Simulation summary

compound & symmetry & system & functional & result & lab value \\
\hline
triclinic PtTeBr$_{2}$ & P$\bar{1}$ & (11$\bar{1}$) surface & r2SCAN+rVV10 & surface energy per unit area 0.28 J/m² & - \\
ilmenite CdTiO$_{3}$ & R$\bar{3}$ & - & DD-r2SCANH with spin-orbit coupling & calculated band gap 5.23 eV & CdTiO3 (R-3): band gap = 4.0 eV (film, 151.04 nm, UV-Vis transmission) \\
cubic Dy$_{3}$Ni$_{6}$Ga$_{2}$ & Im$\bar{3}$m & - & r2SCAN+rVV10 & modulus of rigidity (G) 60 GPa; E-modulus 154 GPa & - \\
K2SiAs2 & Ibam & - & DD-RSH-CAM with spin-orbit coupling & calculated difference between the lowest direct and fundamental band gaps (E$_{dir}$ − E$_{g}$) in DD-RSH-CAM 0.41 eV & - \\
Ti5Si4 & P41212 & - & r2SCAN meta-GGA & principal plasma energy ratio ħω_p,mid/ħω_p,max 1; fraction of incident solar radiation absorbed by a flat surface 47 %; T$_{vis}$ (daylight, 10 nm thick film) 25 %; −ε$_{1}$/ε$_{2}$ at 633 nm 0.00; optical reflectivity at a wavelength of 633 nm 51 %; ΔR between polarizations at 633 nm 3 points & - \\
Pd & Fm-3m & - & DFT (PBEsol) & V/N 14.6 Å³ per atom & volume = 14.75 Å³/atom (diffraction) \\
orthorhombic Si$_{2}$TeS & Pmc2$_{1}$ & - & r2SCAN meta-GGA & ρ$_{calc}$ 3.96 g/cm3; cohesive energy E$_{c}$ 3.57 eV atom⁻¹; electronic DOS g(E$_{F}$) 0.018 per eV per atom & - \\
NaCl-type ScBi & - & - & r2SCAN meta-GGA & net spin moment 0.00 μB per atom & - \\
monoclinic Eu$_{2}$SiO$_{4}$ & - & (001) surface & r2SCAN meta-GGA & workfunction 2.66 eV & - \\
orthorhombic ZnAlSbTe & Pmn2$_{1}$ & (010) surface & r2SCAN meta-GGA & surface energy per unit area 0.28 J/m² & - \\
hexagonal Ti$_{5}$ZnGa$_{3}$ & P6$_{3}$/mcm & - & r2SCAN meta-GGA & rms group velocity of electrons at the Fermi energy 1.91 10⁵ m/s; intraband plasma frequency for a-axis polarisation 1.35 eV; plasma frequency ω$_{p}$ along b 1.35 eV; intraband plasma frequency for c-axis polarisation 2.84 eV & - \\
orthorhombic Nb$_{5}$Ge & Cmmm & (100) surface & r2SCAN meta-GGA & surface energy per unit area 2.18 J/m² & - \\
triclinic PbCuAsO$_{4}$ & P$\bar{1}$ & - & r2SCAN+U & net spin moment 0.00 μB per atom & - \\
Sr-Zn-Bi compound SrZnBi₂ & I4/mmm & - & r2SCAN+rVV10 & net spin moment 0.00 μB per atom & - \\
AlB2-type TiB2 & P6/mmm & (0001) surface & r2SCAN meta-GGA & surface energy per unit area 4.42 J/m² & - \\
Sr2Pd5Sb3 & Ibam & - & r2SCAN meta-GGA & net spin moment 0.00 μB per atom & - \\
CsGaS$_{2}$-mC16 & - & - & HSE06 hybrid DFT & calculated minimum direct band gap 4.44 eV & - \\
monoclinic BaRhCd & C2/m & (001) surface & r2SCAN meta-GGA & surface energy per unit area 0.46 J/m² & - \\
periclase (MgO) & - & temperature: 300 & HSE06 hybrid DFT & BTE-predicted c-direction phonon thermal conductivity κ$_{ph}$ at 300 K in HSE06 54.22 W/m·K; increase in lattice thermal conductivity on isotopic purification at 300 K (HSE06) 12.3 % & thermal conductivity = 60 W/(m K) (295 K) \\
Ruddlesden-Popper Ba2SnO4 & I4/mmm & - & HSE06 hybrid DFT & calculated minimum direct band gap 4.71 eV & - \\
manganese tungsten oxide & P2/c, monoclinic & temperature: 300, mass of: W, mass: 96.0 & Boltzmann equation in PET-OMat, on a structure that the potential relaxed and DFT didn't, with W's mass set to 96 & coherence fraction κ$_{C}$/κ$_{L}$ at 300 K (MLIP, BTE, one element's mass changed) 4.98 %; Γ$_{4ph}$/Γ$_{total}$ of heat-carrying modes (300 K, MLIP-based BTE, modified mass for one element) 4.9 %; Λ$_{50}$ at 300 K (phonon BTE, MLIP, mass of one element changed) 18.2 nm; lattice thermal conductivity along the a axis at 300 K from the Boltzmann transport equation using a machine learning interatomic potential, with the mass of one element altered 5.02 W/m·K; b-axis lattice thermal conductivity κ$_{lat}$ at 300 K with mass substitution on one element (machine-learned interatomic potential, phonon BTE) 4.29 W/m·K; lattice thermal conductivity along the c axis at 300 K (BTE, machine-learning potential) with the atomic mass of one element changed 7.87 W/m·K & - \\
monoclinic Rb$_{2}$TeO$_{3}$ & C2/m & - & PBE0 & calculated band gap 5.58 eV & - \\
CuVO3 & P-1 & temperature: 300 & Boltzmann equation in r2SCAN+U & average phonon linewidth-to-frequency ratio at 300 K from the Boltzmann transport equation with r2SCAN+U 8.83 % & - \\
orthorhombic BiSc$_{3}$Te$_{2}$ & Immm & - & r2SCAN meta-GGA & hyperbolic bandwidth 0.00 eV; chroma C* 6; CIE L* 62.6; CIELAB red–green component 1; CIELAB b* -6; smallest eigenvalue of the plasma frequency tensor 3.90 eV & - \\